DFT results

At the r²SCAN level, W₂SiC (Imm2, No. 44) shows a length of lattice vector a of 2.980 Å, a b-axis lattice constant of 6.539 Å, a cell length c of 5.244 Å, a calculated density of 13.25 g cm⁻³ and a mean nearest-neighbour distance of 2.275 Å.
At the HSE level, Cd₃TeS₂ (C2, No. 5) (remark: doubtful) shows an E_form of -0.57 eV/atom.
According to LDA, MnCu (P4/mmm, No. 123) has a density of electronic states g(E) within roughly 0.4 eV on either side of the Fermi level of 0.858 states/eV per atom and a maximum atom-resolved spin moment of 2.536 Bohr magnetons.
Measurements on Ga2AlN3 (alloy, P63mc) find a band gap of 4.09 eV (film, photoluminescence peak). At the evGW@r2SCAN level, Ga₂AlN₃ (I4̄m2, No. 119) shows a calculated Eg^dir of 4.404 eV.